tetragonal MgTe$_{3}$ (space group P$\bar{4}$2$_{1}$m, #113), (001)-plane biaxial strain: -1% by PET-MAD-S 1.6 (machine-learned potential) (remark: without LO-TO splitting) => ω$_{max}$(Γ) 250 cm-1
tetragonal CuNaSe (space group P4/nmm, #129) by PET-MAD-S 1.6 (machine-learned potential) (remark: without LO-TO splitting) => ω$_{max}$(Γ) 184 cm-1
tetragonal C$_{2}$Hf$_{2}$NTi (space group I4mm, #107) by MACE-MPA-0 (machine-learned potential) (remark: without LO-TO splitting) => ω$_{max}$(Γ) 648 cm-1
zinc-blende Si$_{0.5}$Ge$_{0.5}$, (110)-plane biaxial strain: +2.4% by DFT (PBEsol) (remark: without LO-TO splitting) => ω$_{max}$(Γ) 397 cm-1; vs experiment: Si0.5Ge0.5 (diamond-type random alloy, Fd-3m): highest zone-centre phonon 490 cm⁻¹ (film, 300 K, Raman scattering)